Calculated properties

As measured, ZrAl3 (I4/mmm) has a formation enthalpy of -206.4 kJ/mol (D023 tetragonal (tI16), 298 K, solution calorimetry in liquid Al). According to GGA-PBEsol, D023 ZrAl3 (I4/mmm) has a formation energy of -0.50 eV/atom.
At the rev-vdW-DF2 level, Zr2InC MAX phase shows a formation energy of -0.77 eV/atom.